Simulation summary

BaAuSn, (11-20) film, about 12 Å thick by DFT (PBEsol) -> lattice constant a 4.321 Å, lattice constant b 8.414 Å, mean distance to the nearest neighbour 2.969 Å, height between the outermost atoms 10.15 Å
ScAgV2O7 [C2], molybdenum substituting for vanadium, site fraction 1/6 by HSE06 hybrid DFT -> lattice constant a 7.280 Å, lattice constant b 8.691 Å, lattice constant c 4.990 Å, mean distance from the doped site to its 4 nearest neighbours 1.816 Å, change in volume per atom 1.401 %
Pt2Sn3 [P63/mmc], Fe substituting for Pt, 8.33% Fe by DFT (PBEsol) -> lattice constant a 4.337 Å, lattice constant c 12.96 Å, mean distance from the doped site to its 8 nearest neighbours 2.687 Å, change in volume per atom -1.126 %
TaW2MoP4 [P3m1], Bi substituting for W (site 1 of 2), 1 in 8 by r2SCAN meta-GGA -> lattice constant a 3.301 Å, lattice constant c 12.98 Å, mean distance from the doped site to its 6 nearest neighbours 2.664 Å, change in volume per atom 3.708 %
SC16 GaAs [Pa-3], Sc substituting for Ga, 1 in 16 by r2SCAN meta-GGA -> lattice constant a 6.986 Å, mean distance from the doped site to its 4 nearest neighbours 2.644 Å, change in volume per atom 1.075 %
LaO2 [Immm] by HSE06 hybrid DFT -> lattice constant a 3.722 Å, lattice constant b 4.426 Å, lattice constant c 11.98 Å, density 5.753 g/cm³, mean distance to the nearest neighbour 2.059 Å, shortest distance between two atoms 1.470 Å
La2SbSe [R-3m] by r2SCAN meta-GGA -> lattice constant a 4.497 Å, lattice constant c 21.82 Å, density 6.239 g/cm³, mean distance to the nearest neighbour 3.151 Å, shortest distance between two atoms 3.131 Å
wurtzite-derived Zn2PN3 by DFT (PBEsol) -> lattice constant a 9.306 Å, lattice constant b 5.434 Å, lattice constant c 4.939 Å, density 5.418 g/cm³, mean distance to the nearest neighbour 1.757 Å, mean distance from P to its 4 nearest neighbours 1.666 Å; vs lab value: a = 9.418, b = 5.44, c = 4.948 Å (powder X-ray diffraction, on the paper's own axes)
Ca2AgTeO6 [P1] by DFT (PBEsol) -> lattice constant a 5.447 Å, lattice constant b 5.558 Å, lattice constant c 5.787 Å
BaIn2O4 [Fd-3m] by r2SCAN meta-GGA -> lattice constant a 9.667 Å
NdRhSi3 [I4mm] by DFT (PBEsol) -> lattice constant a 4.162 Å, lattice constant c 9.796 Å
InSn3 [I4/mmm] by r2SCAN meta-GGA -> lattice constant a 4.981 Å, lattice constant c 8.709 Å
PbSnS2 [P21/c] by r2SCAN+rVV10 -> lattice constant a 5.949 Å, lattice constant b 11.47 Å, lattice constant c 5.952 Å, density 6.383 g/cm³, mean distance to the nearest neighbour 2.639 Å, β of the conventional cell 92.51 °; vs lab value: PbSnS2 (teallite, Pnma): density 6.5 g/cm³ (298 K, X-ray cell volume)
Ta3B4 [Immm], chlorine substituting for boron (9-fold site), site fraction 1/20 by r2SCAN meta-GGA -> lattice constant a 3.168 Å, lattice constant b 3.291 Å, lattice constant c 14.29 Å, mean distance from the doped site to its 2 nearest neighbours 2.277 Å, change in volume per atom 3.313 %
CaCdZn2 [P21/m] by DFT (PBEsol) -> lattice constant a 4.658 Å, lattice constant b 6.600 Å, lattice constant c 5.779 Å, density 5.790 g/cm³, mean distance to the nearest neighbour 2.733 Å, mean distance from Cd to its 9 nearest neighbours 2.927 Å
cubic BaFeO3 [Pm-3m], cobalt substituting for iron, site fraction 1/7 by r2SCAN meta-GGA -> lattice constant a 3.950 Å, mean distance from the doped site to its 6 nearest neighbours 2.023 Å, change in volume per atom 0.809 %